Calculated properties

CrSi2 (I4/mmm) by r2SCAN -> mean atomic volume 12 A^3/atom; vs experiment: CrSi2 (P6422): volume = 12.02 Å³/atom (diffraction)
tetragonal SrGe₂Bi (P4/mmm, No. 123) by PET-MAD-S 1.6 (machine-learned potential) -> mean atomic volume 26 A^3/atom
W3TaRh2 (Fmm2) by HSE06 -> mean atomic volume 16 A^3/atom
tetragonal Ag₃BiS₄ (I4̄2m, No. 121) by r2SCAN+SOC -> mean atomic volume 25 A^3/atom
orthorhombic ZrVNiSi₃ (Amm2, No. 38) by MS-B86bl -> mean atomic volume 15 A^3/atom
orthorhombic Al₅NAs₄ (Imm2, No. 44) by MACE-MPA-0 (machine-learned potential) -> mean atomic volume 20 A^3/atom
rhombohedral Mg₂Zn₂S₃Te (R3m, No. 160), -0.75% (0001) biaxial strain by PBEsol -> mean atomic volume 23 A^3/atom
tetragonal ReAlSn (I4mm, No. 107) by PET-OMat-S (machine-learned potential) -> mean atomic volume 17 A^3/atom
orthorhombic WMoAl₂ (Cmmm, No. 65) by PBEsol -> mean atomic volume 15 A^3/atom
tetragonal HfTiGe₂Te₂ (P4mm, No. 99) by HSE06 -> mean atomic volume 20 A^3/atom
rhombohedral GaAlNP (R3m, No. 160) by r2SCAN -> mean atomic volume 15 A^3/atom
trigonal Sc₂HfPt₂ (P3̄m1, No. 164) by TM -> mean atomic volume 20 A^3/atom
monoclinic HfVSi₂O₇ (C2, No. 5), under 4.5 GPa pressure by r2SCAN -> mean atomic volume 11 A^3/atom
hexagonal Zr₃CoNi₂Si₃ (P6̄2m, No. 189) by BEEF-vdW -> mean atomic volume 15 A^3/atom
trigonal GaAl₅NAs₅ (P3m1, No. 156) by SevenNet-l3i5 (machine-learned potential) -> mean atomic volume 21 A^3/atom
cubic IrRhZnGa (F4̄3m, No. 216), -1.5% (110) biaxial strain by optB86b-vdW -> mean atomic volume 13 A^3/atom
monoclinic Mg₂Al₃GaO₈ (Cm, No. 8) by optPBE-vdW -> mean atomic volume 9 A^3/atom
B2 MgLa by AM05 -> mean atomic volume 30 A^3/atom; vs experiment: volume = 31.17 Å³/atom (diffraction)
CaLa2Zn (P4/mmm) by r2SCAN -> mean atomic volume 34 A^3/atom
tetragonal NaCa₃Zn₂ (P4mm, No. 99) by PET-OMat-S (machine-learned potential) -> mean atomic volume 30 A^3/atom
trigonal RbK₅P₂ (P3m1, No. 156) by HSE06 -> mean atomic volume 36 A^3/atom
tetragonal HfFeGa₅ (P4/mmm, No. 123), under uniaxial strain of -2.4% in the [100] direction by HSE06 -> mean atomic volume 16 A^3/atom
tetragonal Sr₂CaBN₃ (P4/mmm, No. 123) by r2SCANh -> mean atomic volume 17 A^3/atom
YAlCl6 (C2) by HSE06+D3 -> mean atomic volume 27 A^3/atom
tetragonal Y₃Hg₂Ga (P4/mmm, No. 123) by HSE06 -> mean atomic volume 25 A^3/atom
tetragonal Ag₂BiGaSe₄ (I4̄, No. 82) by vdW-DF3-opt2 -> mean atomic volume 28 A^3/atom
trigonal Pb₄Zn₂S₃Se₃ (P3m1, No. 156) by MACE-MPA-0 (machine-learned potential) -> mean atomic volume 31 A^3/atom
rhombohedral NbWNiAl₃ (R3m, No. 160) by PBEsol -> mean atomic volume 14 A^3/atom
trigonal BaSr₂ZrAl₂O₉ (P3̄m1, No. 164) by r2SCAN -> mean atomic volume 12 A^3/atom
Ta2Nb2CN (P3m1) by r2SCAN+SOC -> mean atomic volume 14 A^3/atom
rhombohedral GeSi₆C (R3m, No. 160), under 10 GPa pressure by MS1 -> mean atomic volume 17 A^3/atom
tetragonal LiZn₂InO₄ (I4̄2m, No. 121) by PBEsol -> mean atomic volume 12 A^3/atom